Cu<sub>3</sub>Pt<sub>4</sub> in I4/mmm, (100) slab, 4.1 Å thick film by GGA-PBEsol => calculated band gap 0.0 eV
SnNaF<sub>2</sub>Br in P2<sub>1</sub>/m, (010) slab, 4.0 Å thick film by GGA-PBEsol => calculated band gap 4.0 eV
GaB<sub>2</sub>P<sub>2</sub>Sb in P3m1, (11-20) slab, 7.2 Å thick film by HLE16 => calculated band gap 0.9 eV
GaPd<sub>2</sub>Mn, (100) thin film, thickness ≈ 8 Å, indexed as {110} in the underlying tetragonal cell, Al substituted for the outermost Ga by HSE06 => calculated band gap 0.0 eV
Ba3Pd3Cu, (001) film, about 15 Å thick (on the ordered crystal's own axes), with Au for the outermost Pd by vdW-DF-cx => calculated band gap 0.0 eV
Al<sub>6</sub>ZnAg<sub>3</sub> in P-3m1 by HSE03 => calculated band gap 0.0 eV
Cu<sub>2</sub>Au<sub>5</sub> in C2/c, (001) slab, 10.8 Å thick film by HSE06 => calculated band gap 0.0 eV
PdPt<sub>2</sub>Co in R-3m by HSE06 => calculated band gap 0.0 eV
IrScY in P-62m, (10-10) slab, 6.1 Å thick film by HSE06 => calculated band gap 0.0 eV
ZnHf<sub>2</sub>Si, (010) thin film, thickness ≈ 9 Å, indices referred to the ordered cell, Ga substituted for the outermost Zn by GGA-PBEsol => calculated band gap 0.0 eV
HfZrVS6 in R3, sheet, 1 layer by LDA => calculated band gap 0.0 eV
In2Sn7 in P-31m, (10-11) surface, 8.5 Å film by HSE12s+SOC => calculated band gap 0.0 eV
Ba<sub>2</sub>CN<sub>2</sub>I<sub>2</sub> in C2/m by HSE06 => calculated band gap 4.7 eV
YTaN2O in Pnma, (100) surface, 5.7 Å film by HISS+SOC => calculated band gap 3.6 eV [experiment: bulk YTaN2O (alloy, Pnma): band gap 2.1 eV (diffuse reflectance)]
C14 Mn<sub>2</sub>Nb, (10-10) slab, 8.2 Å thick film by HSE06 => calculated band gap 0.0 eV
Al<sub>3</sub>Pd<sub>4</sub>Ti in R-3m, (11-20) slab, 8.7 Å thick film by GGA-PBEsol => calculated band gap 0.0 eV